DFT results

compound	symmetry	system	method	valence band maximum below the vacuum level [eV]	experimental value
wurtzite CdS(10-10) slab	P63mc	10.9 Å thick layer	DFT-PBE	5.95	CdS (P63mc): ionisation energy 7.26 eV (photoemission)
hexagonal Ge2SiSn(10-10) slab	P63mc	3.6-Å-thick slab passivated with hydrogen	DFT-PBE	4.80	-